Computed values

Compound & Space group & Case & observed & Theory & Remark & Result \\
\hline
brezinaite (Cr3S4) & No. 12 & - & volume 15.71 Å³/atom (diffraction) & MACE-MPA-0 (machine-learned potential) & not the ground state & volume 17.1 Å³ per atom \\
AlGa5N6 & Cm & - & - & GGA-PBE & - & hole mass (harmonic mean over directions) 0.471 m_e \\
beta-tin Si & No. 141 & - & - & GGA-PBE & - & lowest optical phonon at the zone centre (negative if imaginary) 131.2 cm⁻¹ \\
Sb4S3Se3 & - & sheet & - & TPSS & doubtful: it includes the strain energy of another functional's geometry & formation energy -0.26 eV per atom \\
Li2VNbO6 & No. 148 & - & - & GGA-PBEsol & - & volume 9.9 Å³ per atom \\
ordered Ba0.75Sr0.25Te & No. 221 & +2% strain along the [110] axis, no transverse cell relaxation & - & GGA-PBEsol & - & mean distance to the nearest neighbour 3.434 Å; shortest distance from Ba to its first shell of neighbours 3.434 Å; longest distance from Ba to its first shell of neighbours 3.469 Å \\
ordered Cd0.25Hg0.75S0.25Te0.75 & No. 25 & [100] axis strained uniaxially by +2.25% & - & LDA & without LO-TO splitting & highest zone-center phonon 247 cm⁻¹ \\
CuBiCl4 & No. 12 & - & - & PET-OMat-S+D3(BJ) (machine-learned potential) & - & formation energy -0.94 eV per atom \\
ordered Sb0.5P0.5As2Ga2 & No. 8 & - & - & GGA-PBE & - & density 4.862 g/cm³; mean distance to the nearest neighbour 2.490 Å; lattice constant a 13.22 Å; lattice constant b 4.066 Å; lattice constant c 10.66 Å; β of the conventional cell 119.3 ° \\
CoNi4Al5 & No. 123 & [100] axis strained uniaxially by +0.5% & - & GGA-PBEsol & - & volume 11.7 Å³ per atom \\
K3TaO8 & No. 121 & - & - & r²SCAN & doubtful & hole mass (harmonic mean over directions) 3.921 m_e \\
Li4TaCo3O8 & No. 166 & [0001] axis strained uniaxially by -3% & - & GGA-PBEsol & doubtful & magnetic moment 0.62 μB per atom \\
wurtzite CdS & P63mc & -0.8% biaxial strain in the (0001) plane & - & GGA-PBE & - & lowest optical phonon at the zone centre (negative if imaginary) 44.57 cm⁻¹ \\
Fe3Ni2 & No. 123 & +1.5% isotropic strain within the (100) plane & unstrained Fe0.6Ni0.4 (alloy, Fm-3m): saturation moment per atom 1.82 μB & GGA-PBE & - & magnetic moment 1.82 μB per atom \\
AuFe & No. 166 & - & - & LDA & - & volume 14.3 Å³ per atom \\
BaZnNF & No. 129 & - & - & LAK & - & formation energy -1.73 eV per atom \\
CdCoO2 & No. 166 & -3.6% isotropic strain within the (11-20) plane & - & GGA-PBEsol & - & volume 10.8 Å³ per atom \\
CaCdF4 & No. 166 & - & - & GGA-PBE & - & volume 13.9 Å³ per atom \\
perovskite-type RbNbO3 & Amm2 & - & - & AM05 & doubtful: it includes the strain energy of another functional's geometry & formation energy -2.43 eV per atom \\
hcp Rh & P63/mmc & -0.5% uniaxial strain along [0001] & unstrained Rh (Fm-3m): density 12.42 g/cm³ (initial density of shock-test samples) & GGA-PBE & - & lattice constant a 2.729 Å; lattice constant c 4.363 Å; density 12.15 g/cm³; mean distance to the nearest neighbour 2.691 Å; shortest distance from Rh to its first shell of neighbours 2.691 Å; longest distance from Rh to its first shell of neighbours 2.729 Å \\
NbGe & Fm-3m & - & - & optB86b-vdW & - & bulk modulus 147 GPa \\
HfN & No. 216 & - & HfN (Fm-3m): band gap 0 eV (a metal, no gap) & vdW-DF-cx & - & theoretical band gap 0.00 eV \\
ordered Ba0.5Sr0.5TiO3 & No. 123 & ε_biax = +3.6% in the (110) plane, all other strains zero & - & GGA-PBEsol & doubtful & hole mass (harmonic mean over directions) 1.173 m_e \\
Cu2Cr3SbO8 & No. 166 & - & - & PBE+U & - & volume 11.5 Å³ per atom \\